Calculated properties

Formula  Symmetry  System  Method  Remark  Result  experiment
β-molybdenum diboride  -  pressure: 5 GPa  r²SCAN  -  cell volume per atom 9 Å^3/atom  MoB2 (P6/mmm) at ambient pressure: volume = 8.14 Å³/atom (diffraction)
ordered Ge0.5Si2.5C  Amm2  pressure: 3 GPa  GGA-PBEsol  -  lowest Γ-point phonon frequency excluding acoustic modes (imaginary reported as negative) 68.48 cm^-1  -
Zn4Se3Te  Pmm2  -  GGA-PBEsol  -  cell volume per atom 24 Å^3/atom  -
Li3InAl2S6  I-4  -  GGA-PBEsol  -  bulk modulus 45 GPa  -
Cu2ScGaS4  I-4  -  r²SCAN  -  D_calc 3.894 g/cm3; nearest-neighbor distance averaged over all atoms 2.317 Å; lattice constant a 5.358 Å; c 10.99 Å; average of the 4 shortest interatomic distances from the Sc site 2.454 Å  -
ZnSn2  Fm-3m  -  GGA-PBEsol  -  cell volume per atom 24 Å^3/atom  -
In2Al5As4P3  R3m  -  DFT-LDA  -  hole effective mass (harmonic mean over directions) 0.307 m_0  -
ZnAl2TiO6  R3  -  GGA-PBEsol  -  formation energy -2.8 eV per atom  -
Cs2Rb2NaAg3S4  Fmm2  using the Cs2Rb2K3NaS4 cell parameters  AM05  -  theoretical energy band gap 0.8 eV  -
SiCO2Cl  C2/m  -  TPSSh  -  theoretical lowest direct band-gap energy E_dir 2.385 eV  -
ordered Cs0.5K0.5SbS0.5TeSe0.5  P1  -  AM05  -  theoretical energy band gap 1.2 eV  -
Sc3Hf  Immm  -  HSE  -  cell volume per atom 24 Å^3/atom  -
LaYRhGe  Amm2  -  GGA-PBEsol  -  lattice constant a 4.325 Å; lattice parameter b 4.312 Å; D_calc 7.276 g/cm3  -
Hf3NbCN2  I4mm  -  r²SCAN+rVV10  -  density of states within about 0.2 eV of the Fermi energy 0.360 states/eV per atom  -
HgTlBiSnBr4  Cm  -  r²SCAN+D3(BJ)  doubtful  average electron effective mass 0.33 m_0  -
PdMnO2  R-3m  -  GGA-PBEsol  -  net magnetic moment μ 0.5 μB per atom  -
Cu2MnSnOSe3  Cm  -  HSE  -  net magnetic moment μ 0.6 μB per atom  -
BaCu2Ga  R-3m  -  DFT-LDA  -  cell volume per atom 21 Å^3/atom  -
Sn2Ge4SiC  Fmm2  -  HSE  -  cell volume per atom 22 Å^3/atom  -
As2S2Te  R3m  -  r²SCAN+SOC  doubtful: it includes the strain energy of another functional's geometry  formation energy 0.0 eV per atom  -
Y2Pt2Cu  Immm  -  GGA-PBEsol  -  electron-phonon resistivity at 300 K 26 μΩ cm  -
bromosilane  Cmc21  pressure: 2 GPa  DFT-LDA  -  cell volume per atom 13 Å^3/atom  -
K2AsF5  I4mm  -  DFT-LDA  -  VRH shear modulus G 11.21 GPa; modulus of elasticity (Hill average) 29.57 GPa; c11 45.25 GPa; c12 17.02 GPa; c13 19.70 GPa  -
ordered In0.4Ga0.6P0.8Sb0.2  R3m  -0.8% equibiaxial strain in (0001)  SOGGA  -  lowest Γ-point phonon frequency excluding acoustic modes (imaginary reported as negative) 36.27 cm^-1  -